crystal  space group  case  functional  remark  result  experiment
cubic CdSe  F-43m, #216  +1% (001) biaxial strain  PBEsol  -  volume 28 Å³ per atom  unstrained CdSe (P63mc): volume 28.05 Å³/atom (diffraction)
3R-CaSi2  R-3m  -1.2% uniaxial strain along [1-100]  PBEsol  -  density of electronic states g(E) within roughly 0.2 eV on either side of the Fermi level 0.246 states/eV per atom; average Fermi velocity 4.096 10⁵ m/s; intraband plasma frequency ω_p (isotropic average) 2.470 eV; direction-averaged ρλ 39.67 10⁻¹⁶ Ω m²; E(ε) − E(0) 1.080 meV per atom; axial stress under uniaxial loading (tensile positive) -1.374 GPa  -
half-Heusler AlLiSi  -  -  LDA  -  volume 17 Å³ per atom  volume 17.38 Å³/atom (diffraction)
rock salt ILi  -  -1% [001] uniaxial strain  PBEsol  -  lowest zone-centre optic mode frequency (negative when imaginary) 157.5 cm-1  -
CHfN2Zr2  P-3m1, #164  -  WC  -  density of electronic states g(E) within roughly 0.2 eV on either side of the Fermi level 0.284 states/eV per atom  -
Sc3AlN  Pm-3m  -  PBEsol  -  ρ(300 K) 20 μΩ·cm  Sc3AlN (Pm-3m): resistivity 41.2 μΩ cm (single crystal, film, 295 K)
Mg4SiGe  P4/mmm  -  PET-OMAD-S (machine-learned potential)  -  volume 21 Å³ per atom  -
Al2PtTi  P3m1, #156  -  r2SCAN  -  Hill shear modulus 57.96 GPa; E_VRH 152.3 GPa; elastic stiffness coefficient c11 200.9 GPa; elastic stiffness coefficient c12 103.0 GPa; elastic stiffness coefficient c13 86.85 GPa; elastic stiffness coefficient c33 278.1 GPa  -
rock-salt AgCl  Fm-3m  -  LDA  -  volume 19 Å³ per atom  volume 21.33 Å³/atom (diffraction)
C2Hf2NZr  P3m1, #156  -  PBEsol  without LO-TO splitting  highest optical phonon frequency at Γ 652 cm-1  -
Pt  -  external pressure of 10 GPa  r2SCAN  -  density of electronic states g(E) within roughly 0.2 eV on either side of the Fermi level 1.673 states/eV per atom; average Fermi velocity 4.481 10⁵ m/s  -
stishovite (SiO2)  P42/mnm  -  PBEsol  -  calculated band gap E_g 5.3 eV  optical gap 8.75 eV (single crystal, 290 K, optical absorption threshold)